First-principles data

At the DFT-r2SCAN level, Y5CN4 (I4/mmm) shows an average volume per atom of 15.0 Å^3/atom.

According to DFT-r2SCAN, TaIrPtAu (I-4m2) has an average volume per atom of 15.8 Å^3/atom.

At the HSEsol level, Rh2SiAsPTe (P2_1) shows an average volume per atom of 17.1 Å^3/atom.

At the DFT-r2SCAN level, ZrNbN2 (P6_3/mmc) shows an average volume per atom of 11.3 Å^3/atom.

At the r2SCAN+U level, Ti2O3 (C2/c) shows an average volume per atom of 10.9 Å^3/atom. In experiments on Ti2O3 (R-3c), the volume is 10.53 Å³/atom (diffraction).

According to r2SCAN+U, BaPb3Fe2Nb2O12 (P4_2nm) has an average volume per atom of 13.5 Å^3/atom.

At the DFT-r2SCAN level, RaSiO3 (Pnma) shows an average volume per atom of 17.0 Å^3/atom.

According to DFT-r2SCAN, LiGaAl2SnAs4 (R3m) has an average volume per atom of 24.0 Å^3/atom.

According to DFT-r2SCAN, Sr3Mg3Pt5TiO18 (C2) has an average volume per atom of 14.0 Å^3/atom.

According to r2SCAN+U, Sc2MoO6 (P2/c) has an average volume per atom of 10.8 Å^3/atom.

According to DFT-r2SCAN, Ba2BiO4 (I4/mmm) has an average volume per atom of 18.4 Å^3/atom.

At the DFT-r2SCAN level, Ru3OsGa4Al4 (P3_212) shows an average volume per atom of 13.8 Å^3/atom.

At the DFT-HSE06 level, MgBe2Cl6 (Pna2_1) shows an average volume per atom of 21.3 Å^3/atom.

At the DFT-PBEsol level, Hf3Al2Ge2 (Immm) shows an average volume per atom of 17.8 Å^3/atom.

At the DFT-r2SCAN level, AlNbO4 (I4_1md) shows an average volume per atom of 10.3 Å^3/atom.

At the DFT-r2SCAN level, Ga2TaNb3O12 (C2/m) shows an average volume per atom of 11.2 Å^3/atom.